Formula, Symmetry, System, Method, Volume [Å³ per atom], expt.
beta-protactinium trihydride, Pm-3n, -, r2SCAN, 9, -
C2H6Ag2N12, C2/c, -, r²SCAN+rVV10, 10, "volume 10.99 Å³/atom (233 K, diffraction)"
Fe0.25Ge0.75Se2, I-42d, random-alloy phase, r²SCAN+rVV10, 26, -
TaWTe4, Pmn21, -, r²SCAN+rVV10, 26, -
Zr2Si0.75Ni0.25, I4/mcm, random-alloy phase, r2SCAN, 19, -
Ni5GaSe2, I4/mmm, -, r²SCAN+rVV10, 14, -
Ca3Ga2P4, C2/c, -, r2SCAN, 22, -
Nb3Te0.75Pt0.25, Pm-3n, random-alloy phase, r2SCAN, 18, -
In0.964La0.036P, F-43m, random alloy, r²SCAN+rVV10, 26, -
η-Ti3N2, R-3m, -, r2SCAN, 11, -
V0.125Pb0.875O, P4/nmm, random-alloy phase, r²SCAN+rVV10, 19, -
TiSbSe4, C2/m, -, r²SCAN+rVV10, 25, -
inverse spinel zinc orthostannate, P4122, -, r2SCAN, 12, -
Nb0.75W0.25, Im-3m, random-alloy phase, r2SCAN, 17, -
LuRh0.75V0.25O3, Pnma, random-alloy phase, r²SCAN+U, 11, -
BaSrCa2S4, Imma, -, r²SCAN+rVV10, 26, -